Simulation summary

CuAu-ordered CuAlS2 by r2SCAN meta-GGA → cell volume per atom 18.3 Å^3/atom [expt.: CuAlS2 (I-42d): volume 18.38 Å³/atom (diffraction)]
Ba2ZnWO6 (Fm-3m) by r2SCAN meta-GGA → cell volume per atom 13.4 Å^3/atom [expt.: volume 13.37 Å³/atom (diffraction)]
Ga2MoO4(SeO3)2 (Pnma, No. 62) by r2SCAN meta-GGA → cell volume per atom 13.3 Å^3/atom [expt.: volume 13.16 Å³/atom (293 K, diffraction)]
SeOF2 (P21, No. 4) by r2SCAN+rVV10 → cell volume per atom 13.5 Å^3/atom [expt.: SeOF2 (Pca21): volume 16.44 Å³/atom (diffraction)]
CoHfF6 (R-3, No. 148) by r2SCAN+U → cell volume per atom 14.8 Å^3/atom
LaCuZnP2 (P3m1, No. 156) by r2SCAN meta-GGA → cell volume per atom 19.3 Å^3/atom
Be2Si2As3P (C2, No. 5) by r2SCAN meta-GGA → cell volume per atom 18.3 Å^3/atom
LiNbO3-type ZnSnO3 (R3c) by r2SCAN meta-GGA → cell volume per atom 11.2 Å^3/atom
Ag2SiTe3 (Cc) by r2SCAN+rVV10 → cell volume per atom 29.7 Å^3/atom
Mg2BN2Cl (Pbca, No. 61) by r2SCAN meta-GGA → cell volume per atom 14.2 Å^3/atom [expt.: volume 14.26 Å³/atom (diffraction)]
Sr4Cr3O9 (P1, No. 1) by r2SCAN+U → cell volume per atom 13.1 Å^3/atom [expt.: Sr4Cr3O9 (P3): volume 13.14 Å³/atom (diffraction)]
MgZn2F6 (P42/mnm, No. 136) by r2SCAN meta-GGA → cell volume per atom 11.3 Å^3/atom